Computed values

crystal	symmetry	system	functional	remark	result	observed
Ba₂BiI	R3̄m	-	HSE	-	effective mass of electrons 0.39 m_0	-
BaTiP₂O₈	P3̄m1	-	HSE	-	calculated bandgap 4.2 eV	BaTiP2O8 (phase not stated): band gap = 3.8 eV (298 K)
ordered AgInTe₀.₅Se₁.₅	C2	-	MACE-MPA-0 (machine-learned potential)	without LO-TO splitting	top zone-centre optical mode 185 cm-1	-
GeSi2	Imma	at 2 GPa	N12-SX	-	calculated bandgap 1.1 eV	-
Ba2MgH6	P-3m1	-	r²SCAN	-	softest optical mode frequency at q = 0 (negative if unstable) 97.43 cm-1; mean clamped-ion dielectric constant 4.420; n∞ (orientational average) 2.102; refractive index difference ne − no 0.019	-
cubic gallium nitride	-	uniaxial strain ∥ [111]: +2.25%	r²SCAN	-	volume per atom 12 Å3/atom	unstrained GaN (P63mc): volume = 11.52 Å³/atom (diffraction)
calcium thioaluminate (CaAl₂S₄)	R3̄m	-	r²SCAN+D3(BJ)	-	softest optical mode frequency at q = 0 (negative if unstable) 58.59 cm-1	-
NbCoSi	F4̄3m	uniaxial strain ∥ [111]: +4.5%	PET-OMat-S (machine-learned potential)	-	volume per atom 15 Å3/atom	-
LiCuGa₂Se₂S₂	C2	under biaxial strain of +2.4% in the (010) plane, other dimensions fixed	GGA-PBEsol	without LO-TO splitting	top zone-centre optical mode 354 cm-1	-
ordered Ru₂CS₀.₅Se₀.₅	P6̄m2	-	GGA-PBEsol	-	heat of formation 0.3 eV per atom	-
InYAl₄	P3̄m1	-	GGA-PBEsol	-	volume per atom 20 Å3/atom	-
V₃GaO₈	Cm	-	PBEsol+DMFT	-	largest lasting magnetic moment of any d shell in the paramagnetic regime 1.042 Bohr magnetons; max. instantaneous d moment 1.705 Bohr magnetons	-